First-principles data

At the HSE level, Ba₄As (space group Pm3̄m) (remark: without LO-TO splitting) shows a highest zone-center phonon frequency of 108 cm⁻¹.

According to r²SCAN, Ca₂YS₃ (space group P3̄m1) (ε_[0001] = +3%, uniaxial) (remark: without LO-TO splitting) has a highest zone-center phonon frequency of 302 cm⁻¹.

At the SevenNet-0+D3(BJ) (machine-learned potential) level, HfSn₃S₃Se₅ (space group P3m1) ([112̄0] axis strained by +1.5%, remaining dimensions unchanged) (remark: without LO-TO splitting) shows a highest zone-center phonon frequency of 287 cm⁻¹.

At the DFT-LDA level, Ge₃Si₂C (space group I4̄m2) (remark: without LO-TO splitting) shows a highest zone-center phonon frequency of 554 cm⁻¹.

At the r²SCAN level, vacancy-ordered double perovskite cesium hexabromohafnate (initial space group: Fm-3m) (remark: without LO-TO splitting) shows a highest zone-center phonon frequency of 200 cm⁻¹.

At the r²SCAN level, orthorhombic divanadium pentoxide (space group Pmmn) (ε_biax = +3% in the (100) plane, all other strains zero) (remark: without LO-TO splitting) shows a highest zone-center phonon frequency of 1057 cm⁻¹. In experiments on unstrained V2O5 (layered V2O5 (PDF 41-1426), Pmmn), the highest zone-centre phonon is 996 cm⁻¹ (powder, operando Raman spectroscopy).

At the r²SCAN+D3(BJ) level, ordered AlSe₀.₂₅S₀.₇₅ (space group Cm) (remark: without LO-TO splitting) shows a highest zone-center phonon frequency of 494 cm⁻¹.

At the r²SCAN level, NaGaIn₂F₆ (space group R3̄m) (remark: without LO-TO splitting) shows a highest zone-center phonon frequency of 522 cm⁻¹.

According to HSE, PbAu₂ZnGa (space group P3m1) (remark: without LO-TO splitting) has a highest zone-center phonon frequency of 154 cm⁻¹.

At the GGA-PBEsol level, BaCd₂AgZn (space group I4mm) (remark: without LO-TO splitting) shows a highest zone-center phonon frequency of 151 cm⁻¹.

According to PET-OMat-S (machine-learned potential), Na2AuH5 (space group I4mm) (remark: without LO-TO splitting) has a highest zone-center phonon frequency of 2009 cm⁻¹.

According to MACE-MPA-0 (machine-learned potential), PtPdSi₄ (space group P4/mmm) (under 10 GPa pressure) (remark: doubtful: it relaxed to a cell whose proportions differ from the given one's by over 8%; without LO-TO splitting) has a highest zone-center phonon frequency of 324 cm⁻¹.